DFT results

crystal; space group; case; theory; remark; result; experiment
rhombohedral ZrSnSi4CGe5; R3, #146; -; MACE-MPA-0 (machine-learned potential); doubtful: it relaxed to a cell whose proportions differ from the given one's by over 8%; mean atomic volume 19.4 Å³ per atom; -
Ba2PbO2S2; P21/m; on the lattice of Ba2GeO2S2; GW (G₀W₀@r2SCAN); -; calculated min. direct gap 2.365 eV; -
tetragonal ordered Cd0.8Mg0.2Se; I-4, #82; -; PBEsol; -; electron effective mass 0.09 m_0; -
TiSi3TaC5; P3m1; -; MACE-MPA-0 (machine-learned potential); -; "elastic stiffness c44 63.57 GPa; isotropic Poisson ratio (VRH) 0.298; longitudinal sound velocity vl (polycrystalline) 7.557 km s⁻¹; polycrystalline transverse sound velocity 4.054 km s⁻¹; Debye temperature from elastic constants 592.1 K"; -
ZrTiN2; C2; -1.5% biaxial strain in the (010) plane; PBEsol; -; calculated band gap 0.00 eV; -
tetragonal ordered HgS0.5Se0.25Te0.25; I-42m, #121; -; LDA; -; ΔHf -0.29 eV/atom; -
tetragonal copper indium telluride (CuInTe2); I-42d, #122; -2% (001) biaxial strain; r²SCAN; -; calculated band gap 0.42 eV; unstrained CuInTe2 (chalcopyrite, I-42d): band gap 1.01 eV
PbAu2SiSe4; I222; on the lattice of BaAu2SiSe4; HSE06; -; "calculated min. direct gap 1.244 eV; hole conductivity effective mass (directional harmonic mean) 0.561 m_0"; -
orthorhombic ordered In0.75Ga0.25Te; Pmmm, #47; -; PET-OMAD-S (machine-learned potential); -; "shear modulus (VRH average) 18.15 GPa; aggregate Young's modulus Y (VRH) 48.21 GPa; isotropic Poisson ratio (VRH) 0.328; longitudinal sound velocity vl (polycrystalline) 3.216 km s⁻¹; polycrystalline transverse sound velocity 1.626 km s⁻¹; Debye temperature from elastic constants 178.8 K"; -
orthorhombic Hf2ZrCo; Cmc21, #36; -; HISS; -; calculated band gap 0.00 eV; -
orthorhombic Pd4Cu3Ga; Cmmm, #65; Cmmm configuration, 42% heteroatomic pairs; r²SCAN; doubtful: it includes the strain energy of another functional's geometry; energy relative to the ordered I4/mmm structure 5.630 meV atom⁻¹; -
cubic NaPbTiBiO6; F-43m, #216; -; MACE-MPA-0 (machine-learned potential); -; mean atomic volume 13.6 Å³ per atom; -
rhombohedral CaNiAl4Ge2; R-3m, #166; -; PET-OMat-S (machine-learned potential); without LO-TO splitting; ω_max(Γ) 291 1/cm; -
hexagonal Ta4AuC2As; P-6m2, #187; -0.8% (0001) biaxial strain; TM; -; mean atomic volume 14.2 Å³ per atom; -
monoclinic ordered SnSe0.5Te0.5; Cm, #8; +1% uniaxial strain parallel to [100]; B3LYP; -; calculated band gap 1.14 eV; -
monoclinic C4H9Cl2F3O3PSeSb; P21/c, #14; lattice fixed to that of C4H9Cl2F3O3PSSb; rVV10; doubtful: two programs disagree under rVV10; hole conductivity effective mass (directional harmonic mean) 2.396 m_0; -
tetragonal AgBSe2; I-42d, #122; -; HSE06; -; mean atomic volume 19.0 Å³ per atom; -
ScPt6Zn; P4/mmm; -; HSEsol; -; "elastic stiffness c33 336.1 GPa; elastic stiffness c44 128.2 GPa; isotropic Poisson ratio (VRH) 0.324; longitudinal sound velocity vl (polycrystalline) 4.593 km s⁻¹; polycrystalline transverse sound velocity 2.342 km s⁻¹; Debye temperature from elastic constants 318.2 K"; -
hexagonal CaAuBi; P63/mmc, #194; -; LDA; -; mean atomic volume 25.3 Å³ per atom; CaAuBi (F-43m): volume 26.80 Å³/atom (diffraction)
monoclinic Nb3VSe10; Pm, #6; -; r2SCAN+D3(BJ); -; mean atomic volume 25.6 Å³ per atom; -
TaNb6; I4/mmm; +2.4% biaxial strain in the (001) plane; GFN1-xTB (tight binding); -; "strain energy 10.45 meV atom⁻¹; average in-plane normal stress (+ tensile, − compressive) 3.478 GPa"; -
tetragonal SnC9Si2; P-4m2, #115; -; r²SCAN; -; "ρ_calc 4.521 g/cc; nearest-neighbor distance averaged over all atoms 1.731 Å; lattice constant a 2.852 Å; c 12.78 Å; mean bond length between the C site and its 4 nearest neighbours 1.748 Å"; -
tetragonal WCo2Cu; I4/mmm, #139; -; MACE-MPA-0 (machine-learned potential); -; mean atomic volume 12.0 Å³ per atom; -
orthorhombic ordered Sn3Te0.5Se0.5; Pmm2, #25; (010) plane strained biaxially by +1.6%, remaining dimensions unchanged; PET-OMAD-S (machine-learned potential); -; "strain energy 5.770 meV atom⁻¹; average in-plane normal stress (+ tensile, − compressive) 1.909 GPa"; -
monoclinic CuInBr4; C2/m, #12; -2.4% (100) biaxial strain; rev-vdW-DF2; -; mean atomic volume 26.2 Å³ per atom; -
tetragonal Cr2PdCu; P4/mmm, #123; -; HSE12; doubtful: it relaxed to a cell whose proportions differ from the given one's by over 8%; total magnetic moment per atom 0.00 Bohr magnetons per atom; -
hexagonal HgScAu; P-62m, #189; -; HSE06; -; bulk modulus B0 100 GPa; -
half-Heusler ScNiSb; F-43m; -; AM05+U; -; mean atomic volume 17.8 Å³ per atom; -
tetragonal KMnOSe; P4/nmm, #129; -; r2SCAN+rVV10; not the ground state; total magnetic moment per atom 1.00 Bohr magnetons per atom; -
rhombohedral GeBr3; R-3, #148; lattice fixed to that of GeI3; GW (G₀W₀@r2SCAN); -; calculated min. direct gap 5.757 eV; -
monoclinic C20H12F2N4O4; Cc, #9; -; rVV10; -; mean atomic volume 9.8 Å³ per atom; -
tetragonal PtAlIn; P4/nmm, #129; +1.5% uniaxial strain parallel to [100]; LDA; -; average DOS within approximately ±0.2 eV of the Fermi level 0.391 states/eV per atom; -